Simulation summary

- BaMg3SiN4 (I4_1/a, tetragonal): DFT-r2SCAN volume 13.0 Å³/atom
- LiBH4 (I-4, tetragonal): DFT-PBE volume 8.7 Å³/atom
- Cu5Zn4Ga (P4/nmm, tetragonal): DFT-r2SCAN volume 12.6 Å³/atom
- Mg3MoO6 (R3, rhombohedral): BEEF-vdW volume 10.9 Å³/atom
- TbH4 (I4/mmm): DFT-r2SCAN volume 7.7 Å³/atom
- HgSbS3 (P-1, triclinic): r2SCAN+rVV10 volume 24.4 Å³/atom
- MgSiAsP (I212121): DFT-r2SCAN volume 22.1 Å³/atom
- Ba2ZnAs2 (Ibam, orthorhombic): r2SCAN+rVV10 volume 30.2 Å³/atom [experiment: volume = 30.14 Å³/atom (200 K, diffraction)]
- LaZr2Si2 (Cmmm, orthorhombic): DFT-r2SCAN volume 22.4 Å³/atom
- scheelite YPO4: DFT-r2SCAN volume 10.8 Å³/atom [experiment: YPO4 (I41/amd): volume = 11.90 Å³/atom (diffraction)]
- Y6B7F6 (Amm2, orthorhombic), nonmagnetic calculation: r2SCAN+rVV10 volume 13.3 Å³/atom
- ThSnSe (I4/mmm, tetragonal): DFT-PBEsol volume 25.6 Å³/atom
- Ca3Au5P4 (R-3m, rhombohedral): r2SCAN+rVV10 volume 20.9 Å³/atom
- L12 TiZn3 (Pm-3m, cubic): DFT-r2SCAN volume 14.6 Å³/atom [experiment: volume = 15.20 Å³/atom (diffraction)]
- RbRu2P2 (I4/mmm, tetragonal): DFT-r2SCAN volume 21.5 Å³/atom
- Sr2AlSbO6 (I4/m): DFT-HSE06 volume 11.7 Å³/atom
- beta-GaS (P6_3/mmc, hexagonal): DFT-r2SCAN volume 22.5 Å³/atom [experiment: volume = 21.57 Å³/atom (diffraction)]
- Ba3Ca4Pt (R-3m, rhombohedral): DFT-PBEsol volume 42.9 Å³/atom
- MgTaC2 (R-3m, rhombohedral): DFT-r2SCAN volume 11.6 Å³/atom
- LiReO4 (I4_1/a, tetragonal): DFT-r2SCAN volume 12.9 Å³/atom [experiment: LiReO4 (P-1): volume = 14.47 Å³/atom (diffraction)]
- InSnF3 (P4/nmm, tetragonal): DFT-r2SCAN volume 19.6 Å³/atom
- CaZnPCl (P6_3mc, hexagonal): r2SCAN+rVV10 volume 22.2 Å³/atom
- SrRuB (P4/nmm, tetragonal): r2SCAN+rVV10 volume 23.5 Å³/atom
- Li2WO4 (P2/c, monoclinic): DFT-r2SCAN volume 10.4 Å³/atom [experiment: Li2WO4 (C2/c): volume = 10.36 Å³/atom (diffraction)]